DFT results

With r2SCAN, we obtain for the (010) surface of TiCo3Al2 (Cmmm) (12.2 Å film) a magnetization M of 0.23 μB per atom.

With HSE03, we obtain for the (11-20) surface of CoAl (P3m1) (8.0 Å film) a magnetization M of 0.86 μB per atom.

Calculations on rhombohedral Fe₃MnHf₂ (R-3m) with r2SCAN yield a magnetization M of 1.20 μB per atom.

Calculations on hexagonal InCo (P6/mmm) with r²SCAN+rVV10 yield a magnetization M of 0.81 μB per atom.

With PBEsol, we obtain for orthorhombic iron monoboride (FeB) (Cmcm) a magnetization M of 0.56 μB per atom. Experiment gives FeB (Pnma) a saturation moment per atom of 0.549 μB (powder, magnetometry).

Calculations on tetragonal Co₄RuZr₅(110) (P4/mmm) (4.5 Å film) with r²SCAN+rVV10 yield a magnetization M of 0.03 μB per atom.

Calculations on monoclinic Fe₂Cu₃MnGe₆ (C2/m) with r2SCAN yield a magnetization M of 0.50 μB per atom.

With r²SCAN+D3(BJ)-ATM, we obtain for tetragonal OsO₂Cl₂ (I4/mmm) a magnetization M of 0.16 μB per atom.

Calculations on tetragonal CmCdO₂ (P4/mmm) with WC yield a magnetization M of 1.70 μB per atom.

With rVV10, we obtain for tetragonal InIr₂U₂ (P4/mbm) a magnetization M of 0.60 μB per atom.

With HSE06, we obtain for tetragonal NiPt₈ (I4/mmm) a magnetization M of 0.48 μB per atom.

Calculations on spinel manganese(IV) oxide(001) (6.0 Å film) with HSE06 (remark: not the ground state) yield a magnetization M of 1.00 μB per atom.

Calculations on triclinic Ir₂Ca₅SrO₁₂ (P1) with sX-LDA yield a magnetization M of 0.30 μB per atom.

With PBEsol, we obtain for orthorhombic Cu₆Pd₅Fe(001) (Immm) (17.2 Å film) a magnetization M of 0.33 μB per atom.

With PBEsol, we obtain for Ir4Co (I4/m) (remark: doubtful: two programs disagree under PBEsol) a magnetization M of 0.27 μB per atom.

With PBEsol, we obtain for tetragonal Pt₂Co(100) (I4/mmm) (5.4 Å film) a magnetization M of 0.90 μB per atom.

With LDA, we obtain for tetragonal CuNiCo(110) (P4mm) (6.9 Å film) a magnetization M of 0.79 μB per atom.

With OFR2, we obtain for tetragonal PuOI (P4/nmm) a magnetization M of 1.67 μB per atom.

Calculations on the (100) surface of Fe4Co4Ni5 (I4/m) (8.9 Å film) with PBEsol yield a magnetization M of 1.65 μB per atom.

Calculations on TiFe2Ga (Fm-3m) with LDA yield a magnetization M of 0.21 μB per atom.

Calculations on trigonal CoV₂BaO₈(10-10) (P-3) (8.9 Å film) with r2SCAN yield a magnetization M of 0.42 μB per atom.

Calculations on the (010) surface of WRh2Co (Ama2) (9.2 Å film) with HSE06 (remark: doubtful) yield a magnetization M of 0.43 μB per atom.

With MGGAC, we obtain for monoclinic HgFeO (C2/m) a magnetization M of 1.18 μB per atom.

Calculations on the (110) surface plane of cubic manganese aluminum (MnAl) (Pm-3m) (18.5 Å film) with r2SCAN yield a magnetization M of 1.68 μB per atom.